Computed values

Measurements on unstrained Bi2O2Se (I4/mmm) find an electron mass of 0.37 m_e (along c). When Bi<sub>2</sub>O<sub>2</sub>Se (I4/mmm, tetragonal) (-0.75% [100] uniaxial strain) is calculated with r²SCAN (remark: doubtful: the result may have an error that comes from the set-up or the analysis), the mean electron mass is 0.19 m_e.
When Ca<sub>4</sub>SnTe<sub>5</sub> (I4/mmm, tetragonal) (external pressure of 1.5 GPa) is calculated with r²SCAN, the mean electron mass is 0.14 m_e.